Computed values

NbTe2, freestanding sheet; DFT (PBE); DOS within ~0.2 eV of E_F: 0.733 states/eV per atom
cubic perovskite BaMoO3; AM05; volume per atom: 13 Å³ per atom
tetragonal Li2NbO6Ta in P4/m; DFT (PBE); CBM effective mass: 0.46 mₑ
hcp Cu in P63/mmc, +1.6% equibiaxial strain in (0001); DFT (PBEsol); volume per atom: 12 Å³ per atom [experimental value: unstrained Cu (Fm-3m): volume = 11.81 Å³/atom (diffraction)]
tetragonal F6FeMnNa2 in P4/mbm; PBE+U; lattice parameter a: 5.758 Å; c: 8.196 Å
monoclinic Ag3Fe3Se4 in Cm; DFT (PBEsol); net magnetization: 1.0 μB per atom
trirutile MgO6Sb2, +3% equibiaxial strain in (001); DFT (PBE) (remark: doubtful); mean high-frequency relative permittivity: 4.454; orientationally averaged refractive index in the long-wavelength limit: 2.111 [experimental value: unstrained MgO6Sb2 (bystromite, P42/mnm): refractive index = 1.885 (at 589 nm)]
orthorhombic B2InN5Sc2 in Immm, pressure: 6 GPa; DFT (PBE); DOS within ~0.2 eV of E_F: 0.114 states/eV per atom
trigonal ordered MoS1.25Se0.75 in P3m1, +2.4% equibiaxial strain in (0001); SCAN; theoretical smallest valence-to-conduction band gap at the same k-point: 1.093 eV
orthorhombic AlGe2Sn in Pmm2; MACE-MPA-0 (machine-learned potential); formation enthalpy: 0.2 eV atom⁻¹
BiPd in Cmc21, -1.6% biaxial strain in the (100) plane; DFT (PBEsol); volume per atom: 21 Å³ per atom [experimental value: unstrained BiPd (Cmc21): volume = 20.90 Å³/atom (diffraction)]
cubic Cl2Sr, -1% equibiaxial strain in (001); DFT (PBEsol); hole eff. mass (directional harmonic avg.): 0.982 mₑ; strain-induced change in total energy: 1.465 meV/atom; mean in-plane stress σ_∥ (positive = tensile): -0.845 GPa
HfPtSi in Pnma, +0.5% biaxial strain in the (001) plane; DFT (r2SCAN); volume per atom: 16 Å³ per atom [experimental value: unstrained HfPtSi (Pnma): volume = 15.91 Å³/atom (diffraction)]
hexagonal S2W in P63/mmc, +3.6% equibiaxial strain in (0001); DFT (PBE); hole eff. mass (directional harmonic avg.): 0.530 mₑ [experimental value: S2W (single layer, P63/mmc): hole mass = 0.4 m_e (monolayer, film, 110 K, ARPES)]
orthorhombic Br3Cs2I3Nb2 in Amm2, -0.5% equibiaxial strain in (001); DFT (PBE); theoretical smallest valence-to-conduction band gap at the same k-point: 0.934 eV
trigonal ordered Na0.5Li2.5P in P3m1; DFT (PBEsol); min. optical phonon freq. at Γ (imag. as negative): 116.2 cm-1; mean high-frequency relative permittivity: 6.920; orientationally averaged refractive index in the long-wavelength limit: 2.631
SSeSn, freestanding sheet, strained +1.2% along both in-plane axes; DFT (PBEsol) (remark: without LO-TO splitting); maximum zone-center phonon frequency (no LO-TO splitting): 318 cm-1
tetragonal AsCIn2K in P4mm; DFT (PBE); formation enthalpy: 0.4 eV atom⁻¹
In2Al5As5Sb2 in R3m; PET-OMAD-S (machine-learned potential); compression modulus: 57 GPa
Cs2PbSnCl6 in P4/mmm; DFT (PBEsol); formation enthalpy: -1.5 eV atom⁻¹
orthorhombic AlB4InMn4 in Cmmm, ferromagnetic configuration; DFT (PBEsol); DOS within ~0.4 eV of E_F: 0.685 states/eV per atom; spin polarization ratio near the Fermi energy: 6.83 %; highest spin moment of any atom: 0.276 μ_B
monoclinic ordered WSe1.75Te0.25 in Cm; GFN1-xTB (tight binding); theoretical smallest valence-to-conduction band gap at the same k-point: 1.382 eV
trigonal H4Mg3O5 in P-3m1, uniaxial [1-100] strain of +2%, laterally clamped; PBEsol+D3; theoretical band gap: 4.0 eV
monoclinic Au3RbS2 in C2/m; optB88-vdW (remark: doubtful: it includes the strain energy of another functional's geometry); formation enthalpy: -0.4 eV atom⁻¹